Computed values

Q: What does r2SCAN give for MgNiO2 in C2/m?
A: The calculated energy band gap is 2.58 eV.

Task: estimate the PBE result for La3Pt4 in I-43d.
Answer: calculated energy band gap 0.00 eV
When La3Pt4 (R-3) is measured, the band gap is 0 eV (a metal, no gap).

Q: What does HSE06 give for KF3 in R-3m?
A: The calculated energy band gap is 4.29 eV.

Q: What does r2SCAN give for Li2PdTl in F-43m?
A: The calculated energy band gap is 0.00 eV.